Computed values

compound	space group	system	measured	theory	remark	result
BeHg3O4	I-42m, no. 121	-	-	GGA-PBEsol	-	average volume per atom 14.0 Å³/atom
Sr2ZnH6	I4/mmm	-	-	GGA-PBEsol	-	softest optical mode frequency at q = 0 (negative if unstable) -149.3 cm^-1
CuInC2O6	R-3	-	-	HSE06	-	calculated direct gap Eg,dir 2.094 eV
VPt2Se4Te2	C2/m, no. 12	under uniaxial strain of -0.8% in the [010] direction	-	PBE+D3(BJ)	-	DOS within ~0.2 eV of EF 0.541 states/eV per atom; degree of spin polarisation around EF 58.55 %; largest atomic spin magnetic moment 1.516 μB; strain-induced change in total energy 0.329 meV/atom; axial stress under uniaxial loading (tensile positive) -0.645 GPa
monoclinic barium bismuthate	C2/m, no. 12	under biaxial strain of -2.4% in the (010) plane	-	r²SCAN	-	longest O bond length in the first coordination shell 2.291 Å; strain perpendicular to the (010) plane 1.986 %
HfWSi	Ima2, no. 46	-	-	PET-OMAD-S (machine-learned potential)	-	softest optical mode frequency at q = 0 (negative if unstable) 87.48 cm^-1
InAlSeTe	P3m1, no. 156	under biaxial strain of +1.6% in the (0001) plane	-	rev-vdW-DF2	-	effective mass of electrons 0.11 mₑ
HfWN2	P-6m2, no. 187	-	-	GGA-PBE	-	average volume per atom 11.1 Å³/atom
wurtzite HgTe	P63mc	on the lattice of CdTe	-	LDA	-	mean nearest-neighbour distance 2.780 Å; mean Hg-site bond distance (CN = 4) 2.782 Å
Ti3V3GaGe	R3, no. 146	-	-	GGA-PBE	-	DOS within ~0.2 eV of EF 1.739 states/eV per atom
Mn5SbO12	C2/m, no. 12	under biaxial strain of +3.6% in the (001) plane	-	MACE-MPA-0+D3(BJ) (machine-learned potential)	-	strain-induced change in total energy 30.43 meV/atom; half-trace of the in-plane stress tensor (compression negative) 10.18 GPa
Ni3Pd	P-6m2, no. 187	-	-	revPBE	doubtful: it includes the strain energy of another functional's geometry	heat of formation 0.13 eV atom⁻¹
In2GaAlO6	R3, no. 146	under biaxial strain of +1% in the (11-20) plane	-	LDA	-	calculated band gap Eg 1.94 eV
MoSiC2	P-4m2	-	-	GGA-PBE	-	softest optical mode frequency at q = 0 (negative if unstable) 200.8 cm^-1
K4AgAuBiSb	Cm	-	-	GGA-PBEsol	-	direction-averaged hole mass mh (harmonic mean) 1.204 mₑ
PdSeS	P21/c, no. 14	-	-	rVV10	-	shortest bond length from S to its first coordination sphere 2.139 Å; longest S bond length in the first coordination shell 2.417 Å
MnFeIr3Ni3	P-4m2, no. 115	-	-	PET-OMat-S (machine-learned potential)	-	softest optical mode frequency at q = 0 (negative if unstable) 99.82 cm^-1
PtZrTiS6	-	sheet, +0.75% biaxial strain in its plane	-	PBE+SOC	-	effective mass of electrons 1.00 mₑ
TiAlC2	P4/mmm, no. 123	-	-	r²SCAN	-	heat of formation -0.21 eV atom⁻¹
In3ScO6	R3, no. 146	under biaxial strain of -1% in the (0001) plane	-	PET-MAD-S 1.6 (machine-learned potential)	-	strain-induced change in total energy 2.731 meV/atom; half-trace of the in-plane stress tensor (compression negative) -3.535 GPa
ordered Hg0.125Zn0.875Te	Pm, no. 6	under biaxial strain of +3% in the (010) plane	-	PBE0@PBE	-	calculated band gap Eg 1.94 eV
SnGeSb4S8	Cm	-	-	PET-OMAD-S (machine-learned potential)	without LO-TO splitting	ω_max(Γ) 296 cm^-1
Ti5Ge3	P63/mcm, no. 193	-	volume 16.06 Å³/atom (diffraction)	GGA-PBEsol	-	average volume per atom 15.7 Å³/atom
SnZn2O3	C2, no. 5	-	-	GGA-PBEsol	-	density 5.967 g/cc; mean nearest-neighbour distance 1.985 Å; length of lattice vector a 10.33 Å; lattice constant b 4.696 Å; c-axis lattice parameter 7.260 Å; interaxial angle β in the conventional cell 109.9 °